Calculated properties

| crystal | space group | system | experiment | theory | remark | result |
|---|---|---|---|---|---|---|
| chalcopyrite CdSiP2 | - | - | - | DFT (PBEsol) | without LO-TO splitting | ω_max(Γ) 476 1/cm |
| B2 GdRh | - | - | a = 3.44 Å (CsCl type) | rev-vdW-DF2 | - | a 3.435 angstrom |
| delta-HfN | - | - | a = 4.51 Å (cubic, combustion-synthesized powder) | HSE06 hybrid DFT | - | a 4.510 angstrom |
| CsTmZnTe3 | Cmcm, #63 | - | volume = 34.86 Å³/atom (153 K, diffraction) | DFT (PBEsol) | - | volume per atom 34.4 Å³ per atom |
| C40 TaSi2 | - | - | a = 4.784, c = 6.57 Å (hexagonal) | OFR2 | - | a 4.768 angstrom; lattice parameter c 6.553 angstrom |
| Ba2YCu4O8 | Cmmm, #65 | - | - | revTPSS | - | formation enthalpy -1.69 eV/atom |
| T′-Nd2CuO4 | I4/mmm | - | - | PBE0 | 4f levels left out | computed min. direct gap 3.55 eV |
| rock-salt EuSe | - | - | zone-centre TO phonon = 134 cm⁻¹ (cubic, 2 K, IR measurement) | r2SCAN+rVV10 | - | zone-center TO phonon frequency 141 1/cm |
| Na2Ti6O13 | C2/m, #12 | - | - | r2SCANh | - | a 15.076 angstrom; b-axis lattice constant 3.717 angstrom; lattice parameter c 9.172 angstrom; unit cell parameter beta 98.95 deg |
| AlB2-type CrB2 | - | - | bulk modulus = 230 GPa (powder, high-pressure X-ray diffraction) | rev-vdW-DF2 | - | bulk modulus K 263 GPa |
| Li2ZnGe | F-43m, #216 | r²SCAN-relaxed geometry | - | HSE06 with spin-orbit coupling | - | computed min. direct gap 1.24 eV |
| SiI4 | Pa-3, #205 | - | volume = 42.98 Å³/atom (diffraction) | DFT-LDA | - | volume per atom 37.5 Å³ per atom |